| Formula | Symmetry | System | Theory | Volume per atom [Å³/atom] | observed |
|---|---|---|---|---|---|
| Zr6C3N | No. 5 | - | hybrid DFT (HSE06) | 15 | - |
| SnZn2Cu4GeSe8 | No. 5 | - | DFT (r2SCAN) | 22 | - |
| Sc2SbSe | R-3m | - | DFT (PBEsol) | 22 | - |
| InCdSbS | No. 160 | - | DFT (PBEsol) | 30 | - |
| MgGe2O5 | No. 2 | - | DFT (r2SCAN) | 10 | - |
| RhFeLa2Ge4 | No. 38 | +1.5% biaxial strain parallel to (010) | DFT (PBEsol) | 20 | - |
| L12 Ga3Lu | - | - | HISS | 18 | volume = 18.11 Å³/atom (diffraction) |
| Sn2MgSe3 | No. 12 | Imm2 atomic arrangement | DFT (PBEsol) | 25 | - |
| Hf2IrPtCu2Al2 | Pmmm | - | DFT (r2SCAN) | 15 | - |
| AlZn4Hf5 | No. 123 | - | r2SCAN+SOC | 18 | - |
| W4HfSi3C8 | No. 156 | - | DFT (PBEsol) | 12 | - |
| Sc3GaAl4N8 | Cm | - | DFT (PBEsol) | 12 | - |